Calculated properties

According to PBE0@PBE, NaLi7O4 (R-3m) has a computed E_gap of 4.4 eV.
According to MACE-MPA-0 (machine-learned potential), SnFe3 (Fm-3m) (remark: without LO-TO splitting) has a top zone-centre optical mode of 225 cm-1.
According to GGA-PBE, Ti2PbBaO6 (Pmm2) (remark: doubtful) has an average electron effective mass of 0.85 m_0.
At the LDA level, Sn6Cu2Pd3Co (P-3m1) shows a V/N of 18 Å3/atom.
According to GGA-PBEsol, In2GaAlSb4 (P3m1) (+2.4% biaxial strain in the (0001) plane) has a lowest q = 0 optical phonon frequency ν_opt (minus sign if imaginary) of 27.84 cm-1.
At the WC level, ThZn2 (P6/mmm) (remark: doubtful) shows an average Fermi velocity of 3.296 10⁵ m/s.
According to PBEsol+D3(BJ), ZnMg6Se7 (R-3m) has a hole conductivity effective mass (directional harmonic mean) of 0.653 m_0.
According to Stillinger-Weber (force field), Cd2SeTe (R3m) (keeping the Hg2SeTe lattice) has a B0 of 47 GPa.
At the SCAN level, NiGe (F-43m) (remark: doubtful: it includes the strain energy of another functional's geometry) shows an energy per atom referenced to the Pm-3m structure of 321.9 meV per atom.
According to SevenNet-0 (machine-learned potential), AlInAsP (Pm) has a V/N of 25 Å3/atom.
According to PW91, Pt6FeMn (Fm-3m) has a spin polarization near EF of -9.18 % and a maximum site-projected spin moment of 3.685 μB.
According to PBE+D3(BJ), SnTaSe4 (P2/m) (+1.5% uniaxial deformation along [001]) has a V/N of 24 Å3/atom.
According to revTPSS, WNb6C2P5 (P3m1) (remark: doubtful: it includes the strain energy of another functional's geometry) has a formation energy from the elements of -0.7 eV atom⁻¹.
According to WC, In2ClBr (R-3m) (remark: doubtful) has an average electron effective mass of 0.24 m_0.
According to LDA, MoIrCuAl6 (I4mm) has a V/N of 16 Å3/atom.
According to LDA, Nb5Te4 (I4/m) has a density of states N(E) averaged over approximately EF ± 0.2 eV of 0.639 states/eV per atom.
According to GGA-PBE, ZnK2O2 (Immm) has a V/N of 18 Å3/atom.
At the GGA-PBEsol level, SnAlCuMn (P4mm) shows a computed E_gap of 0.0 eV.
According to GGA-PBE, CaMn2Sb2 (P-3m1) has a maximum site-projected spin moment of 3.826 μB. As measured, it has an ordered moment of 3.38 μB (for Mn, by neutron diffraction, on a powder, where another study found 2.8 μB).
At the GGA-PBE level, ScNbO4 (P-4m2) (at 15 GPa) shows a V/N of 10 Å3/atom.
According to GGA-PBEsol, MnNb4C2S4 (P2/m) (+1% uniaxial deformation along [100]) has a density of states N(E) averaged over approximately EF ± 0.4 eV of 0.450 states/eV per atom, a spin polarization near EF of -12.87 %, a maximum site-projected spin moment of 1.597 μB, a strain energy of 0.959 meV per atom and a uniaxial stress (tension positive) of 2.438 GPa.
At the PBE0@PBE level, a sheet of GeSb2SeTe3 (remark: doubtful) shows an electron affinity χ of 4.7 eV.
At the GW (G₀W₀@PBE) level, calcite-type ScBO3 (R-3c) shows a computed E_gap of 7.0 eV.
At the GGA-PBE level, a sheet of GaHO2 (remark: without LO-TO splitting) shows a top zone-centre optical mode of 2001 cm-1.
At the PET-OMAD-S (machine-learned potential) level, B5NP2As2 (R3m) (remark: without LO-TO splitting) shows a top zone-centre optical mode of 975 cm-1.
At the rVV10 level, Mo2SeTe3 (P3m1) shows an elastic constant C33 of 51.68 GPa, an elastic constant C44 of 15.36 GPa and a Hill-averaged Poisson ratio of 0.234.
At the WC level, Os2RbO6 (Fd-3m) (biaxial ε∥ = -0.75%, (001) plane) shows a density of states N(E) averaged over approximately EF ± 0.4 eV of 0.597 states/eV per atom.
According to GGA-PBE, cubic BaCl2 (Fm-3m) (+1.5% uniaxial strain along [001], other dimensions held) has a lowest q = 0 optical phonon frequency ν_opt (minus sign if imaginary) of 110.0 cm-1, an average high-frequency dielectric constant of 2.868, a direction-averaged n(0) of 1.694 and a birefringence Δn (ne − no) of 0.004. When unstrained BaCl2 (monoclinic) is measured, the refractive index is 1.7361 (anisotropic crystal).
At the SevenNet-0 (machine-learned potential) level, NbC (Fm-3m) (keeping the VC lattice) shows a vL (polycrystal) of 9.570 km s⁻¹, a transverse wave speed cT in a polycrystalline solid of 4.608 km s⁻¹ and a Debye temperature from elastic wave velocities of 742.4 K. When unstrained NbC (NaCl type, Fm-3m) is measured, the Debye temperature is 761 K (calorimetric).
At the GGA-PBE level, an ultrathin sheet of MoReO6 shows an average nearest-neighbour interatomic distance of 1.811 angstrom, a geometric thickness (center to center of the outermost atoms) of 6.320 angstrom, a cell length a of 3.758 angstrom, a b-axis length of 3.785 angstrom and an avg. NN distance at the Re site (5 neighbors) of 1.871 angstrom.
At the GGA-PBE level, AlCa2AsO6 (Fm-3m) (at 6 gigapascals) (remark: doubtful) shows a hole conductivity effective mass (directional harmonic mean) of 0.932 m_0.
According to PET-OMat-S (machine-learned potential), InLi2Sb (P4/mmm) has a formation energy from the elements of -0.3 eV atom⁻¹.